Pb4FeSb6S14 (P21/c): theory against experiment

Volume: calculated: r²SCAN 25.02 Å³/atom; PBE0 25.13 Å³/atom; r2SCAN0 25.08 Å³/atom; r2SCANh 25.01 Å³/atom; r2SCAN+rVV10 24.21 Å³/atom; r2SCAN+D4 24.37 Å³/atom; rev-vdW-DF2 23.44 Å³/atom; rVV10 24.51 Å³/atom; AM05 23.06 Å³/atom; HSEsol 23.66 Å³/atom; PBE 25.28 Å³/atom; HSE06 25.12 Å³/atom; PBEsol 22.56 Å³/atom; LDA 21.86 Å³/atom | expt.: 24.27 Å³/atom (296 K, diffraction); 23.81 Å³/atom (diffraction); 24.14 Å³/atom (diffraction)
Static dielectric constant: calculated: r2SCAN+D4, with PBEsol+U's ε∞ 46.4; r2SCAN+rVV10, with PBEsol+U's ε∞ 45.6 | expt.: 50 (jamesonite, 295 K, at 24 GHz)
Density: calculated: r²SCAN 5.48 g/cm³ | expt.: 5.7 g/cm³ (jamesonite); 5.63 g/cm³ (jamesonite, directly measured); 5.6 g/cm³ (jamesonite, specific gravity); 5.601 g/cm³ (jamesonite, natural mineral, specific gravity)